Calculated properties

| crystal | space group | system | functional | remark | result | lab value |
|---|---|---|---|---|---|---|
| rock-salt SnTe | Fm-3m | - | r2SCAN | - | bulk modulus 44 GPa | bulk modulus 37.8 GPa (isotropic average of measured elastic constants) |
| Pt₃PdGeSi₃ | Pm, monoclinic | - | SCAN | - | density of states within about 0.2 eV of the Fermi level 0.223 states/eV per atom | - |
| Ga3AlO6 | Cm | -0.5% biaxial strain in the (001) plane | HSE06@PBE | - | calculated band gap 4.5 eV | Al0.5Ga1.5O3 (alloy, monoclinic beta, C2/m): band gap 5.15 eV (film, XPS energy loss onset) |
| Ni₃Te₂ | P2₁/m, monoclinic | -0.5% equibiaxial strain in (001) | LDA | - | calculated band gap 0.0 eV | - |
| Mg2ZrTiO6 | P4/mmm | - | PBEsol | - | formation energy -2.6 eV per atom | - |
| Al3As2Sb | P3m1 | +1.5% uniaxial strain along [0001] | r²SCAN+D3(BJ) | - | energy relative to the unstrained cell 2.183 meV/atom; uniaxial stress, positive in tension 1.889 GPa | - |
| HfSiO₄ | Ima2, orthorhombic | [100] axis strained uniaxially by +1% | PBE | - | longest distance from Hf to its first shell of neighbours 1.953 Å; mean transverse strain -0.315 % | - |
| Ru | - | -3% equibiaxial strain in (101̄0) | GFN1-xTB (tight binding) | without LO-TO splitting | highest zone-center phonon frequency 267 cm⁻¹ | - |
| RuCo₂PtSi₈ | R3m, rhombohedral | -3% equibiaxial strain in (0001) | PBE | - | strain normal to the (0001) plane 4.335 % | - |
| GaSc₅N₆ | P6̄m2, hexagonal | [0001] axis strained uniaxially by +3% | PET-OMat-S (machine-learned potential) | - | energy relative to the unstrained cell 8.025 meV/atom; uniaxial stress, positive in tension 6.188 GPa | - |
| ScGe₂SbS₅ | P3m1, trigonal | - | GW (G0W0@PBEsol) | - | calculated band gap 1.0 eV | - |
| 2H-AgGaO₂ | - | - | PBEsol | - | static dielectric constant 11 | - |